Computed values

SrSbP (P4/nmm), +2.4% biaxial strain parallel to (001)
functional: LAK
volume: 31.4 Å³ per atom

ordered Ta1.5Nb1.5CAs2 (P-3m1)
functional: DFT (LDA)
density of states within about 0.4 eV of the Fermi energy: 0.706 states/eV per atom

tantalum silicide TaSi2 (P6/mmm)
functional: DFT-PBEsol
ρ: 9.065 g/cc
average distance from each atom to its closest neighbor: 2.558 angstrom
lattice parameter a: 4.359 angstrom
c lattice constant: 2.640 angstrom
d_min(Ta–any atom): 2.640 angstrom
expt.: TaSi2 (C40, P6222): density = 9.1 g/cm³

InGaSTe (Pmn21)
functional: DFT-PBEsol
computed E_g^dir: 0.979 eV

ZrSiC2 (P3m1)
functional: LAK
formation energy from the elements: -0.12 eV/atom

cubic HfO2
functional: r2SCAN+rVV10
remark: doubtful: it includes the strain energy of another functional's geometry
formation energy from the elements: -3.92 eV/atom
expt.: HfO2 (phase not stated): formation enthalpy = -1145.5 kJ/mol

zirconium silver germanide Zr3Ag4Ge2 (P-62m)
functional: DFT-PBE
lattice parameter a: 6.942 angstrom
c lattice constant: 4.066 angstrom
ρ: 8.320 g/cc
average distance from each atom to its closest neighbor: 2.723 angstrom
shortest Ge nearest-neighbour distance: 2.614 angstrom
distance from Ge to its farthest first-shell neighbor: 2.910 angstrom

HfZrCN (P4/mmm), under 4.5 GPa pressure
functional: BLYP
volume: 12.5 Å³ per atom

Zn2BTaAs4 (I-4)
functional: PET-MAD-S 1.6 (machine-learned potential)
arithmetic mean of the Voigt and Reuss shear moduli: 29.49 GPa
VRH Young's modulus: 78.57 GPa
elastic stiffness constant C11: 99.64 GPa
elastic stiffness constant C12: 61.61 GPa
elastic stiffness constant C13: 65.55 GPa
elastic stiffness constant C33: 123.0 GPa

alpha-MnS
functional: PET-OMat-S (machine-learned potential)
remark: not the ground state
volume: 15.4 Å³ per atom
expt.: volume = 17.82 Å³/atom (diffraction)

CoAgNi (P3m1), -2.25% uniaxial strain along [0001], other dimensions held
functional: MACE-MPA-0 (machine-learned potential)
strain energy: 5.454 meV per atom
σ_uniaxial (tensile > 0): -5.967 GPa

Fe-Co-Pd-Ni compound Fe5Co2PdNi2 (P4/mmm)
functional: DFT-PBE
density of states within about 0.2 eV of the Fermi energy: 1.144 states/eV per atom
spin polarisation of the electronic states near the Fermi level: -73.53 %
largest local magnetic moment (spin contribution): 2.876 μ_B